* Cs$_3$(SeO$_4$)F (space group P$\bar{4}$3m, #215): HSE06 calculated E$_{gap}$ 6.0 eV
* CsKPtP$_2$ (space group Cmcm, #63): HSE06 with spin-orbit coupling calculated E$_{gap}$ 1.7 eV
* AuGeAs (space group C2, #5): HSE06 calculated E$_{gap}$ 0.5 eV
* AgPbIrF$_6$ (space group P312, #149): HSE06 calculated E$_{gap}$ 3.6 eV
* NiMnCr$_2$O$_6$ (space group R3, #146): r²SCAN calculated E$_{gap}$ 1.0 eV
* ZnFe$_2$CrO$_6$ (space group R3, #146): r2SCAN+U calculated E$_{gap}$ 0.3 eV
* Cs$_2$PtBr$_6$ (space group P$\bar{3}$m1, #164): HSE06 calculated E$_{gap}$ 2.5 eV; vs experimental value: Cs2PtBr6 (Fm-3m): optical gap = 1.88 eV (powder)
* Cs$_3$AsF$_6$ (space group C2/m, #12): r²SCAN calculated E$_{gap}$ 4.9 eV
* Zn2I3Br (space group C2): r2SCAN+rVV10 calculated E$_{gap}$ 3.4 eV
* Ba2LuF7 (space group P-1): HSE06 calculated E$_{gap}$ 8.9 eV
* NiFeOF$_3$ (space group Amm2, #38): PBE calculated E$_{gap}$ 1.1 eV
* CsPdF$_3$ (space group I4/mcm, #140): r2SCAN+rVV10 calculated E$_{gap}$ 0.0 eV
* TlI$_7$ (space group P2/m, #10), start: r²SCAN: GW (G0W0 from r2SCAN) calculated E$_{gap}$ 1.7 eV
* RbAu$_3$Se$_2$ (space group P$\bar{3}$m1, #164): DD-r2SCANH with spin-orbit coupling calculated E$_{gap}$ 2.4 eV
* LuPtI (space group R$\bar{3}$m, #166): HSE06 calculated E$_{gap}$ 0.7 eV
* MgNiAl$_4$S$_8$ (space group R3m, #160): r²SCAN calculated E$_{gap}$ 1.4 eV